formula, symmetry, method, result, experiment
LiOH·2H2O, P1, hybrid DFT (HSE06), computed lowest direct bandgap 6.97 eV, -
SrLuCuS3 (strontium lutetium copper sulfide), Cmcm, hybrid DFT (HSE06), computed lowest direct bandgap 2.48 eV, -
MoTeS, Pmma, r²SCAN+D4, computed lowest direct bandgap 1.06 eV, -
K2SiH6, Fm-3m, DFT (PBE), computed lowest direct bandgap 2.44 eV, -
BaAg2SiS4, I-42m, hybrid DFT (HSE06), computed lowest direct bandgap 2.59 eV, "smallest direct gap = 2.7 eV (powder, diffuse reflectance)"
Li2BaPbF6 (lithium barium lead fluoride), I4mm, DFT (PBEsol), computed lowest direct bandgap 5.31 eV, -
NaMnGe2O6, C2/c, r²SCAN+U, computed lowest direct bandgap 1.18 eV, -
vaterite CaCO3 (Ama2 model), -, hybrid DFT (HSE06), computed lowest direct bandgap 7.06 eV; volumetric mass density 2.66 g/cc; formation energy ΔEcp relative to the most competing phases 48 meV per atom, CaCO3 (phase not stated): density = 2700 kg/m³ (biological mineral)
Sr2SiS4, Ama2, hybrid DFT (HSE06), computed lowest direct bandgap 4.44 eV, "Sr2SiS4 (monoclinic P21/m): band gap = 4.35 eV (powder, diffuse reflectance)"
In2Te3 (indium telluride), Cc, hybrid DFT (HSE06), computed lowest direct bandgap 1.21 eV, In2Te3 (F-43m): smallest direct gap = 1.14 eV (298 K)
Ag2S4O13, C2, hybrid DFT (HSE06), computed lowest direct bandgap 5.38 eV, -
(H3O)NaH3IO6, R3, r²SCAN+rVV10, computed lowest direct bandgap 4.10 eV, -
GaOCl, Pca21, hybrid DFT (HSE06), computed lowest direct bandgap 4.37 eV, -
Cs4KF5 (cesium potassium fluoride), R-3m, hybrid DFT (HSE06), computed lowest direct bandgap 7.52 eV; volumetric mass density 4.23 g/cc; formation energy ΔEcp relative to the most competing phases 30 meV per atom, -
CuCr2Se3Br, Ima2, DFT (r2SCAN), computed lowest direct bandgap 0.79 eV, -
Tl4MoO5, P63, DFT (r2SCAN), computed lowest direct bandgap 2.90 eV, -